Simulation summary

| compound | symmetry | theory | volume [Å³ per atom] | experimental value |
|---|---|---|---|---|
| LaPtSn | P-62m | r2SCAN meta-GGA | 23.9 | LaPtSn (Pnma): volume = 23.63 Å³/atom (diffraction) |
| VSiAs | P4/nmm | r2SCAN meta-GGA | 14.2 | - |
| YAuZn | Pnma | r2SCAN meta-GGA | 20.3 | - |
| MnAuZn | I4mm | r2SCAN meta-GGA | 15.7 | - |
| Cs3PuCl7 | Cm | r²SCAN+rVV10 | 35.6 | - |
| CaAl7 | Fm-3m | r2SCAN meta-GGA | 17.9 | - |
| K4NaCuO2Se | P4/mmm | r²SCAN+rVV10 | 25.4 | - |
| Mn3RhS6 | R-3 | r2SCAN meta-GGA | 17.5 | - |
| CeBr3Cl | Imma | r²SCAN+rVV10 | 33.5 | - |
| Cs2CeCl6 | Fm-3m | r²SCAN+rVV10 | 32.1 | Cs2CeCl6 (P-3m1): volume = 32.48 Å³/atom (diffraction) |
| Li2MgSi | P-43m | r2SCAN meta-GGA | 16.0 | - |
| VPt2Al4 | R-3m | r2SCAN meta-GGA | 15.4 | - |
| ZrPdIn2 | P4/mmm | r2SCAN meta-GGA | 19.6 | - |
| ScHfRuRh | P4mm | r2SCAN meta-GGA | 16.8 | - |
| C7H5FO2 | P21/c | r²SCAN+rVV10 | 9.4 | - |
| Sr6PtAu2 | Pnnm | r2SCAN meta-GGA | 40.8 | - |